Computed values

| Crystal | Symmetry | experiment | Theory | Remark | Result |
|---|---|---|---|---|---|
| tetragonal RbHg2 | I41/amd | RbHg2 (KHg2 type, Imma): density 8.06 g/cm³ | r2SCAN | - | crystal density 7.23 g/cm^3; ΔE vs. competing phases 31 meV per atom; cohesive energy (E_coh) 0.82 eV atom⁻¹; N(EF) 0.51 per eV per atom |
| triclinic TaOF3 | P-1 | - | r2SCAN+rVV10 | - | magnetic moment per atom 0.00 μB per atom |
| tetragonal NaBa4Bi3O11 | I4mm | - | r2SCAN | - | cell volume per atom 16.7 A^3/atom |
| LiBeAs | P4/nmm | - | r2SCAN+rVV10 | - | E_f -0.58 eV atom⁻¹ |
| tetragonal CaSO4 | I41/amd | - | G0W0 from r2SCAN, before the exciton | - | one-shot GW bandgap before subtracting the exciton binding energy 9.78 eV |
| ArAs2 | P-3m1 | - | r2SCAN+rVV10 | - | calculated VBM–CBM gap 1.89 eV |
| orthorhombic ReO2 | Pbcn | volume 10.41 Å³/atom (diffraction) | PBE | - | cell volume per atom 10.6 A^3/atom |
| hexagonal Ta2Fe3Si | P63/mmc | - | r2SCAN | - | crystal density 11.71 g/cm^3; ΔE vs. competing phases -61 meV per atom; cohesive energy (E_coh) 6.14 eV atom⁻¹; N(EF) 0.98 per eV per atom |
| monoclinic Ca2Be2TiN4 | P21/m | - | PBE | - | magnetic moment per atom 0.00 μB per atom |
| Ti6Nb2Se | P-62m | - | r2SCAN+rVV10 | - | crystal density 5.96 g/cm^3; ΔE vs. competing phases 156 meV per atom; cohesive energy (E_coh) 5.25 eV atom⁻¹; N(EF) 1.03 per eV per atom |
| rhombohedral CdNiTc2O6 | R3 | - | r2SCAN+U | - | maximum local magnetic moment 1.68 Bohr magnetons; saturation magnetisation μ_0M_s 0.21 T; E(lowest non-FM order) − E(FM) -133 meV per magnetic atom |
| orthorhombic CsBaNbO4 | Cmcm | - | PBE | - | E_f -2.64 eV atom⁻¹ |
| orthorhombic Mn4O3S | I222 | - | PBE | - | magnetic moment per atom 0.00 μB per atom |
| orthorhombic Y2MnS4 | Cmc21 | - | PBE | - | maximum local magnetic moment 4.17 Bohr magnetons; saturation magnetisation μ_0M_s 0.00 T; E(lowest non-FM order) − E(FM) -29 meV per magnetic atom |
| cubic GdRh2Zn | Fm-3m | - | r2SCAN | - | E_f -0.60 eV atom⁻¹ |
| rhombohedral CsSnI3 | R-3c | CsSnI3 (Pnma): volume 43.59 Å³/atom (300 K, diffraction) | r2SCAN+rVV10 | - | cell volume per atom 46.1 A^3/atom |
| orthorhombic AlO(OH) | Pmn21 | Al2O3(H2O) (phase not stated): formation enthalpy -479 kcal/mol (298 K) | HSE06 | - | E_f -2.36 eV atom⁻¹ |
| cubic Mn3CoSi | P213 | - | r2SCAN+rVV10 | the magnetic order is undecided | maximum local magnetic moment 3.51 Bohr magnetons; saturation magnetisation μ_0M_s 0.65 T; magnitude of the spin polarization at the Fermi level 30 %; E(lowest non-FM order) − E(FM) -70 meV per magnetic atom |
| orthorhombic Ba2RhCuAs2 | Pmmn | - | r2SCAN | - | E_f -0.89 eV atom⁻¹ |
| monoclinic Na4CuAuBi2 | C2/m | - | HSE06 | - | calculated minimum direct energy gap 0.87 eV |
| monoclinic SnReCl8 | P2 | - | r2SCAN+rVV10 | - | crystal density 3.83 g/cm^3; cohesive energy (E_coh) 3.24 eV atom⁻¹ |
| tetragonal TlAuI2 | I-42m | - | r2SCAN+rVV10 | - | crystal density 7.49 g/cm^3; cohesive energy (E_coh) 2.63 eV atom⁻¹ |
| hexagonal LiBeSb | P63mc | - | r2SCAN | - | magnetic moment per atom 0.00 μB per atom |
| orthorhombic ordered RbI1.5Br1.5 | Pmn21 | - | r2SCAN+rVV10 | - | calculated minimum direct energy gap 2.24 eV |
| orthorhombic PuVO3 | Pnma | - | r2SCAN+U | - | cell volume per atom 11.8 A^3/atom |
| monoclinic Cd3GaSb3 | P21/c | - | r2SCAN+rVV10 | - | cell volume per atom 29.5 A^3/atom |
| Au2AlCrO4 | R-3m | - | r2SCAN+U | - | calculated VBM–CBM gap 1.27 eV |
| rhombohedral CrTaV2O6 | R3 | - | HSE06 | - | E_f -2.63 eV atom⁻¹ |
| cubic Ac2CoScO6 | Fm-3m | - | PBEsol | - | crystal density 8.95 g/cm^3 |
| monoclinic AcSn2Br7 | C2/c | - | r2SCAN+rVV10 | - | E_f -1.40 eV atom⁻¹ |
| RhVO4 | C2/m | - | r2SCAN | - | E_f -1.81 eV atom⁻¹ |
| MnPd3Te4 | P-3m1 | - | r2SCAN | - | E_f -0.37 eV atom⁻¹ |